Simulation summary

When C2HgN2S2 (C2/m) at ambient pressure is measured, the highest zone-centre phonon is 2112 cm⁻¹ (Raman spectroscopy).
Task: estimate the optPBE-vdW result for C₂HgN₂S₂ (C2/m, monoclinic) (at a pressure of 0.5 GPa) (remark: without LO-TO splitting).
Answer: top zone-centre optical mode 2102 cm-1

Task: estimate the DFT-HSE06 result for Pb₃Hf₂O₇ (I4/mmm, tetragonal) (remark: without LO-TO splitting).
Answer: top zone-centre optical mode 721 cm-1

Task: estimate the DFT-r2SCAN result for InAl₂GaBAs₅ (Cm, monoclinic) (+3% (001) biaxial strain) (remark: without LO-TO splitting).
Answer: top zone-centre optical mode 573 cm-1

Q: What does DFT-r2SCAN give for RbCa₂Cl₅ (Immm, orthorhombic) (remark: without LO-TO splitting)?
A: The top zone-centre optical mode is 256 cm-1.

Q: What does DFT-r2SCAN give for Rb₂AgAuSe₂ (P-6m2, hexagonal) (remark: without LO-TO splitting)?
A: The top zone-centre optical mode is 151 cm-1.

Task: estimate the PET-OMAD-S (machine-learned potential) result for PdAu₃Zn₄ (P4/mmm, tetragonal) (remark: without LO-TO splitting).
Answer: top zone-centre optical mode 179 cm-1

Q: What does DFT-r2SCAN give for In2AlPSb2 (Cm) (at 1 GPa) (remark: without LO-TO splitting)?
A: The top zone-centre optical mode is 416 cm-1.

Task: estimate the DFT-PBEsol result for YAlF₆ (Fm-3m, cubic) (remark: without LO-TO splitting).
Answer: top zone-centre optical mode 646 cm-1

Task: estimate the SevenNet-0 (machine-learned potential) result for NaMgBN₂ (I-4m2, tetragonal) (remark: without LO-TO splitting).
Answer: top zone-centre optical mode 1684 cm-1

Q: What does PET-OMat-S (machine-learned potential) give for IrInS (Pmn21) (remark: without LO-TO splitting)?
A: The top zone-centre optical mode is 367 cm-1.

Task: estimate the rVV10 result for CdAsSe₃ (R-3, rhombohedral) (remark: without LO-TO splitting).
Answer: top zone-centre optical mode 265 cm-1

Task: estimate the DFT (LDA) result for Cs2KAuF6 (Fm-3m) (remark: doubtful: the cells may be in different spin or electronic states, so their differences needn't come from the stated change; without LO-TO splitting).
Answer: top zone-centre optical mode 506 cm-1

Q: What does MACE-MPA-0 (machine-learned potential) give for PbHg₂ZnTe₄ (Pmm2, orthorhombic) (remark: without LO-TO splitting)?
A: The top zone-centre optical mode is 162 cm-1.

In experiments on unstrained MgGeO3 (R-3), the highest zone-centre phonon is 722 cm⁻¹ (powder, Raman and infrared spectroscopy).
Q: What does DFT-PBEsol give for ilmenite-type MgGeO₃ (-1.5% (10-10) biaxial strain) (remark: without LO-TO splitting)?
A: The top zone-centre optical mode is 709 cm-1.

Experiment gives LaRhGe3 (I4mm) a highest zone-centre phonon of 267.1 cm⁻¹ (body-centred tetragonal, non-centrosymmetric, single crystal, 10 K, Raman scattering).
Q: What does PET-OMAD-S (machine-learned potential) give for LaRhGe₃ (I4mm, tetragonal) (remark: without LO-TO splitting)?
A: The top zone-centre optical mode is 259 cm-1.

Task: estimate the PET-OMat-S (machine-learned potential) result for LaScO2Te (I4mm) (remark: without LO-TO splitting).
Answer: top zone-centre optical mode 457 cm-1

Q: What does MACE-MPA-0 (machine-learned potential) give for SrLaIr₄Ge₄ (Cmmm, orthorhombic) (remark: without LO-TO splitting)?
A: The top zone-centre optical mode is 220 cm-1.

Task: estimate the SevenNet-l3i5 (machine-learned potential) result for TiCoSi (P4/nmm, tetragonal) (remark: without LO-TO splitting).
Answer: top zone-centre optical mode 394 cm-1

Task: estimate the DFT-HSE06 result for RbZnSbCl₆ (P312, trigonal) (remark: without LO-TO splitting).
Answer: top zone-centre optical mode 259 cm-1

Task: estimate the r2SCAN+D3(BJ) result for MgAu2F8 (C2/m) (-3% biaxial strain in the (001) plane) (remark: without LO-TO splitting).
Answer: top zone-centre optical mode 652 cm-1

Task: estimate the DFT-HSE06 result for RuCu3Al4 (P4/mmm) (remark: without LO-TO splitting).
Answer: top zone-centre optical mode 407 cm-1

Q: What does SOGGA11 give for SrCa2O3 (P-3m1) (remark: without LO-TO splitting)?
A: The top zone-centre optical mode is 458 cm-1.

Q: What does DFT-PBEsol give for NaSbSe2 (R-3m) (remark: without LO-TO splitting)?
A: The top zone-centre optical mode is 190 cm-1.

Q: What does MACE-MPA-0 (machine-learned potential) give for RuNi₂Ga₃ (P4/mmm, tetragonal) (remark: without LO-TO splitting)?
A: The top zone-centre optical mode is 205 cm-1.

Task: estimate the PET-OMat-S (machine-learned potential) result for VWRhPt (Pmmm) (+3% shear strain between [100] and [001]) (remark: without LO-TO splitting).
Answer: top zone-centre optical mode 234 cm-1

Q: What does DFT-PBEsol give for Zr4CN (Cmmm) (+2% biaxial strain in the (010) plane) (remark: without LO-TO splitting)?
A: The top zone-centre optical mode is 589 cm-1.

Q: What does DFT-HSE06 give for Ca2IrRhN2 (Pmmm) (remark: without LO-TO splitting)?
A: The top zone-centre optical mode is 912 cm-1.

Q: What does DFT-PBEsol give for In3Al2P2As3 (R3m) (+1% biaxial strain in the (0001) plane) (remark: without LO-TO splitting)?
A: The top zone-centre optical mode is 424 cm-1.

Task: estimate the PET-OMAD-S (machine-learned potential) result for Y2C electride (R-3m) (-0.8% biaxial strain in the (0001) plane) (remark: without LO-TO splitting).
Answer: top zone-centre optical mode 416 cm-1

Task: estimate the vdW-DF3-opt2 result for HfNbO₄ (I-4m2, tetragonal) (remark: without LO-TO splitting).
Answer: top zone-centre optical mode 609 cm-1

Q: What does DFT-r2SCAN give for Mg2CdZn3O6 (P3m1) (+1.6% biaxial strain in the (10-10) plane, other dimensions held) (remark: without LO-TO splitting)?
A: The top zone-centre optical mode is 611 cm-1.

Q: What does HSE03 give for HfNbZnIn (P4mm, tetragonal) (remark: without LO-TO splitting)?
A: The top zone-centre optical mode is 219 cm-1.